First-principles data

MgCdSe2 (space group P3m1)
functional: revPBE
E$_{form}$: -0.93 eV atom⁻¹

ordered Zr$_{0.5}$Ti$_{0.5}$Si$_{2}$ (space group C2/m)
functional: PBE
remark: doubtful: it includes the strain energy of another functional's geometry
E$_{form}$: -0.58 eV atom⁻¹

AlLiO$_{2}$ (space group P6$_{3}$/mmc)
functional: r2SCAN
E$_{form}$: -2.68 eV atom⁻¹
measured: AlLiO2 (P41212): formation enthalpy -1188 kJ/mol (298.15 K, isoperibol solution calorimetry)

MoFePSb (space group P3m1)
functional: PBEsol
E$_{form}$: -0.23 eV atom⁻¹

Ni$_{5}$PtFeMn (space group Immm)
functional: PET-OMat-S (machine-learned potential)
E$_{form}$: -0.16 eV atom⁻¹

SrTeO3 (space group P21/m)
functional: SevenNet-l3i5 (machine-learned potential)
E$_{form}$: -1.94 eV atom⁻¹

PtSi (space group Fm$\bar{3}$m)
functional: PBEsol
E$_{form}$: -0.36 eV atom⁻¹
measured: PtSi (Pnma): formation enthalpy -120 kJ/mol (298.15 K)

Al$_{2}$GaIn$_{2}$P$_{5}$ (space group R3m)
functional: r2SCAN
E$_{form}$: -0.52 eV atom⁻¹

Ag$_{2}$TiZn (space group Fm$\bar{3}$m)
functional: r²SCAN+SOC
E$_{form}$: 0.01 eV atom⁻¹

Os$_{2}$ThGe$_{2}$ (space group I4/mmm)
functional: r²SCAN+rVV10
E$_{form}$: -0.53 eV atom⁻¹

Cd$_{2}$AsCl (space group R$\bar{3}$m)
functional: PET-OMat-S (machine-learned potential)
E$_{form}$: -0.40 eV atom⁻¹

2H-CdI$_{2}$ (space group P$\bar{3}$m1)
functional: PBE+D3(BJ)
E$_{form}$: -0.86 eV atom⁻¹
measured: formation enthalpy -203 kJ/mol (CdI2 type)

Ni$_{6}$MnNb$_{2}$As$_{4}$ (space group Pmn2$_{1}$)
functional: PBE
E$_{form}$: -0.25 eV atom⁻¹

MoMn (space group Pm-3m)
functional: LAK
remark: doubtful: it includes the strain energy of another functional's geometry
E$_{form}$: 0.63 eV atom⁻¹

CoPt2Ni (space group P3m1)
functional: PET-OMat-S (machine-learned potential)
E$_{form}$: 0.00 eV atom⁻¹

Mg$_{3}$BeO$_{4}$ (space group P3m1)
functional: PBEsol
E$_{form}$: -2.62 eV atom⁻¹

Sn$_{3}$SSe$_{5}$ (space group P3m1)
functional: optB88-vdW
E$_{form}$: -0.33 eV atom⁻¹

SnPbP$_{2}$ (space group R3m)
functional: PET-OMAD-S+D3(BJ) (machine-learned potential)
E$_{form}$: 0.16 eV atom⁻¹

AlGaHg$_{2}$O$_{4}$ (space group P$\bar{3}$m1)
functional: PBE
E$_{form}$: -1.52 eV atom⁻¹

Al$_{2}$GaIn$_{4}$P$_{7}$ (space group R3m)
functional: PBE+D2
remark: doubtful: it includes the strain energy of another functional's geometry
E$_{form}$: -0.22 eV atom⁻¹

Al$_{2}$SrB$_{2}$S$_{7}$ (space group R32)
functional: PW91
E$_{form}$: -0.93 eV atom⁻¹

ordered Hg$_{0.5}$Zn$_{0.5}$Te (space group P3m1)
functional: optB88-vdW
remark: doubtful: it includes the strain energy of another functional's geometry
E$_{form}$: -0.24 eV atom⁻¹

Ti$_{2}$V$_{2}$Si$_{3}$Hf (space group Pmmm)
functional: PBE
E$_{form}$: -0.38 eV atom⁻¹

anatase (TiO$_{2}$)
functional: PBE
remark: doubtful: it includes the strain energy of another functional's geometry
E$_{form}$: -3.02 eV atom⁻¹
measured: formation enthalpy -939.7 kJ/mol (anatase, 298 K)